* monoclinic Ga$_7$AlP$_3$As$_5$ (Pm), -1% biaxial strain in the (001) plane: GGA-PBEsol longest distance from Al to its first shell of neighbours 2.427 Å, strain normal to the (001) plane 0.477 %
* tetragonal Li$_2$CdSiS$_4$ (I$\bar{4}$), -3% uniaxial strain along [001]: HSE06@PBE calculated band gap 4.17 eV [expt.: unstrained Li2CdSiS4 (Pmn21): band gap = 3.76 eV]
* orthorhombic Co$_2$CuAs (Pnma): GGA-PBE volume 12.8 Å³ per atom
* tetragonal Li$_5$AgO$_2$S (P4/mmm), +1.5% uniaxial strain along [100]: optB88-vdW energy relative to the unstrained cell 0.774 meV/atom, uniaxial stress, positive in tension 1.210 GPa
* tetragonal Si$_2$CGe (P$\bar{4}$m2), +2% uniaxial strain along [110]: GFN1-xTB (tight binding) volume 16.4 Å³ per atom
* rhombohedral Y$_4$AlN$_5$ (R$\bar{3}$m): GGA-PBEsol (remark: doubtful: the gap is so narrow that the bands may be inverted) mean electron mass 0.20 electron masses
* trigonal In$_2$GaP$_2$Sb (P3m1): SevenNet-l3i5 (machine-learned potential) volume 27.6 Å³ per atom
* W3NbGeSi7 (I4mm): r2SCAN meta-GGA density of states within about 0.4 eV of the Fermi level 0.222 states/eV per atom
* InAlN2 (P3m1), at 1.5 GPa: GGA-PBE lattice constant a 3.325 Å, lattice constant c 5.480 Å, density 5.376 g/cm³, mean distance to the nearest neighbour 1.963 Å, shortest distance from Al to its first shell of neighbours 1.875 Å, longest distance from Al to its first shell of neighbours 1.996 Å
* trigonal WMoN$_2$ (P3m1), -4.5% biaxial strain in the (0001) plane, other dimensions held: PET-OMat-S (machine-learned potential) energy relative to the unstrained cell 125.9 meV/atom, mean in-plane stress, positive in tension -48.21 GPa
* orthorhombic SnGeSi$_2$O$_8$ (Imm2), -1% biaxial strain in the (010) plane: SevenNet-0 (machine-learned potential) energy relative to the unstrained cell 3.848 meV/atom, mean in-plane stress, positive in tension -6.631 GPa
* orthorhombic InAlPAs (Pmm2): r2SCAN meta-GGA lowest optical phonon at the zone centre (negative if imaginary) 85.57 cm⁻¹
* cubic cadmium monosulfide (F$\bar{4}$3m), at 3 GPa: PET-MAD-S 1.6 (machine-learned potential) enthalpy relative to the wurtzite structure 4.27 meV/atom
* tetragonal ZrPtSi (P4$_2$22), +1% uniaxial strain along [100]: GGA-PBEsol density of states within about 0.4 eV of the Fermi level 0.690 states/eV per atom, energy relative to the unstrained cell 0.449 meV/atom, uniaxial stress, positive in tension 0.817 GPa
* orthorhombic K$_2$CuAs (Cmcm), -1.5% biaxial strain in the (001) plane: GGA-PBE calculated smallest direct gap 1.165 eV
* LiNa7O4 (C2/m): GGA-PBEsol (remark: doubtful) hole mass (harmonic mean over directions) 1.046 m_e
* trigonal NbSTe (P3m1), P3m1 order with 20% unlike pairs: PET-MAD-S 1.6 (machine-learned potential) (remark: doubtful: it includes the strain energy of another functional's geometry) energy relative to the P-6m2 order with 30% unlike pairs -2.269 meV/atom
* tetragonal TiGeO$_4$ (P$\bar{4}$2$_1$m), -0.75% biaxial strain in the (001) plane: r2SCAN meta-GGA lattice constant a 4.462 Å, lattice constant c 5.916 Å, density 5.202 g/cm³, mean distance to the nearest neighbour 1.901 Å, shortest distance from Ti to its first shell of neighbours 1.945 Å, longest distance from Ti to its first shell of neighbours 1.959 Å
* monoclinic Mg$_2$Cd$_2$Se$_3$Te (Cm): revPBE volume 31.4 Å³ per atom
* GeSi3 (P2/m), +0.8% biaxial strain in the (001) plane: GFN1-xTB (tight binding) lowest optical phonon at the zone centre (negative if imaginary) 69.09 cm⁻¹
* WPI, isolated sheet, -1.5% biaxial strain in its plane: DFT-LDA energy relative to the unstrained cell 6.354 meV/atom, mean in-plane stress, positive in tension -1.926 N/m
* trigonal ScGaN$_2$ (P3m1): HSE06 hybrid DFT calculated band gap 3.47 eV
* trigonal GaBP$_2$ (P3m1), +2% uniaxial strain along [0001]: revPBE energy relative to the unstrained cell 5.318 meV/atom, uniaxial stress, positive in tension 5.140 GPa
* Sn$_3$Se$_5$S, isolated sheet, -1% biaxial strain in its plane: DFT-LDA ionization potential 6.29 eV